Calculated properties

PBEsol predicts that tetragonal Pd3Ag (I4/mmm, tetragonal) has an a-axis lattice constant of 3.898 angstrom, a lattice parameter c of 7.911 angstrom, a ρ_calc of 11.80 g cm⁻³, a mean nearest-neighbour distance of 2.756 angstrom and a minimum interatomic distance of 2.756 angstrom.
PBEsol gives the (110) surface of WGeSi (I4mm) (11.5 Å film) a surface energy of 2.25 J/m^2.
r2SCAN gives a (100) film of RuP (about 8 Å thick) a density of states within about 0.2 eV of the Fermi energy of 0.743 states/eV per atom.
PBEsol predicts that cubic CuAg3I4 (P-43m, cubic) has a birefringence Δn (ne − no) of 0.000.
PBEsol predicts that the (11-20) surface of Ge3Si (P3m1) (5.9 Å film, hydrogen-capped) has a calculated lowest direct bandgap of 2.238 eV.
rSCAN predicts that hexagonal diamond tin (remark: doubtful) has a density of states within about 0.2 eV of the Fermi energy of 0.022 states/eV per atom.
PBEsol gives low cristobalite (silica) a ΔHf of -2.88 eV per atom. In experiments on it, the formation enthalpy is -908.3 kJ/mol (298 K).
r2SCAN predicts that the (11-20) facet of rhombohedral Al2CTe (R3m, rhombohedral) (7.2 Å slab) has a calculated VBM–CBM gap of 1.10 eV.
optB88-vdW gives the (100) facet of orthorhombic strontium zirconate (SrZrO3) (Pnma, orthorhombic) (5.8 Å slab) an IP of 4.96 eV.
PBEsol predicts that the (100) facet of tetragonal HfVNiSi2 (I-4m2, tetragonal) (3.7 Å slab) has a density of states within about 0.2 eV of the Fermi energy of 1.017 states/eV per atom.
PBE0@PBE gives the (11-20) facet of trigonal ordered In0.5Ga0.25Al0.25N (P3m1, trigonal) (5.1 Å slab) a calculated lowest direct bandgap of 2.298 eV.
LDA predicts that orthorhombic ordered Hf0.25Zr0.25Ti0.5O2 (C222, orthorhombic) (remark: doubtful: it includes the strain energy of another functional's geometry) has an enthalpy of mixing ΔH_mix from the I-4m2 end members ZrTiO4 and HfTiO4 of 0.746 meV atom⁻¹.
PBEsol gives germanium-site arsenic in rhombohedral ordered CoGe0.25Si0.75 (R3, rhombohedral) (1 in every 4 substituted) an a-axis lattice constant of 6.262 angstrom, a lattice parameter c of 7.707 angstrom, an avg. dopant–NN distance (13 neighbors) of 2.559 angstrom and a relative change in mean atomic volume of 0.141 %.
PBEsol gives bromine-site sulfur in matlockite-type PbFBr (1 in every 8 substituted) an a-axis lattice constant of 4.120 angstrom, a lattice parameter c of 7.564 angstrom, an avg. dopant–NN distance (13 neighbors) of 3.344 angstrom and a relative change in mean atomic volume of -0.858 %.
PBE predicts that the (0001) facet of corundum-type gallium oxide (9.1 Å slab) has a surface energy of 0.90 J/m^2.
PBEsol predicts that the (100) facet of orthorhombic Ni2GaSb (Pmn21, orthorhombic) (3.6 Å slab) has a mean nearest-neighbour distance of 2.388 angstrom, a z_max − z_min of the slab's atomic positions of 2.979 angstrom and a minimum interatomic distance of 2.353 angstrom.
HSE06 predicts that the (010) facet of orthorhombic bismuth selenoiodide (BiSeI) (Pnma, orthorhombic) (8.4 Å slab) has an IP of 6.40 eV. Measurements on BiSeI (Pnma) find an ionisation energy of 6.3 eV (approximate, BiOI contamination on sample surface).
HSE06@PBE gives tetragonal ordered MgS0.5Se0.5 (P-4m2, tetragonal) a calculated largest energy gap near the Fermi level of 3.779 eV and a calculated energy gap between occupied and unoccupied states of 3.779 eV.
HSE03 gives Bi2VSbO8 (P-1) a calculated VBM–CBM gap of 2.04 eV.
r2SCAN gives Al substituting for Ga in D019 Ti3Ga (P63/mmc) (1 in 6) a substitution energy of 0.21 eV.
r2SCAN predicts that a neutral vacancy on the aluminum sublattice (site 5 of 5) in trigonal ordered W0.5Mo0.5Al5 (P312, trigonal) (simulation box of 36 atoms) has a density of states within about 0.4 eV of the Fermi energy of 0.252 states/eV per atom.
r2SCAN gives magnesium-site lead in CsCl-type MgSc (1 in every 16 substituted) a density of states within about 0.4 eV of the Fermi energy of 0.954 states/eV per atom.
PBE+D3(BJ) gives a sheet of As2Se3 (R-3m) (1 layer) (remark: doubtful: the k-points may have missed a band edge, or a crossing of bands) a calculated lowest direct bandgap of 1.105 eV. Experiment gives bulk As2Se3 (phase not stated) a smallest direct gap of 2.0 eV (single crystal, 300 K, optical absorption).
PBEsol predicts that a neutral Zr vacancy in ZrTi3N4 (Pm-3m) (32-atom cell) has a density of states within about 0.4 eV of the Fermi energy of 0.395 states/eV per atom.
HSEsol predicts that KNa3Te2 (P-4m2) has a calculated VBM–CBM gap of 2.65 eV.
r2SCAN predicts that Cl substituting for Se in Li3PSeS3 (Cm) (1 in 8) (remark: doubtful: it includes the strain energy of another functional's geometry) has a substitution energy of -0.56 eV.
MACE-MPA-0 (machine-learned potential) gives molybdenum-site indium in tetragonal MoSiC2 (P-4m2, tetragonal) (1 in every 8 substituted) a substitution energy of 0.81 eV.
LDA gives the (11-20) surface of GaAlN2 (P3m1) (6.3 Å film) a conduction band minimum below the vacuum level of 4.00 eV.
rSCAN predicts that monoclinic GaAl5P6 (Cm, monoclinic) has a calculated largest energy gap near the Fermi level of 2.177 eV and a calculated energy gap between occupied and unoccupied states of 2.177 eV.
LDA gives a neutral vacancy on the rhodium sublattice in tetragonal Ir3Rh (I4/mmm, tetragonal) (rhodium-rich, 32 atoms/cell) (remark: doubtful: it includes the strain energy of another functional's geometry) an energy of formation of 2.83 eV.
WC gives the (101) facet of tetragonal Hf2N2O (I4/mmm, tetragonal) (11.2 Å slab) a conduction band minimum below the vacuum level of 2.95 eV.
PBEsol gives hexagonal LaPd5 (P6/mmm, hexagonal) a ΔHf of -0.55 eV per atom.